First-principles data

Measurements on ZnCr2Se4 (Fd-3m) find an optical gap of 1.28 eV (spinel, absorption edge). At the r2SCAN0 level, the zinc chromium selenide ZnCr<sub>2</sub>Se<sub>4</sub> [#227] shows a calculated band gap of 2.18 eV.
In experiments on BaClF (P4/nmm), the bulk modulus is 45 GPa (powder, high-pressure X-ray diffraction). According to DFT (PBE), matlockite-type barium fluorochloride has a B<sub>0</sub> of 41 GPa.
As measured, Er (P63/mmc) has a bulk modulus of 41.1 GPa. At the optB86b-vdW level, erbium (Er) [#194] shows a B<sub>0</sub> of 47 GPa.
In the lab, AgGaTe2 (I-42d) shows a volume of 29.51 Å³/atom (diffraction). At the DFT (r2SCAN) level, AgGaTe2 [I-42d] shows a V/N of 30.7 Å^3/atom.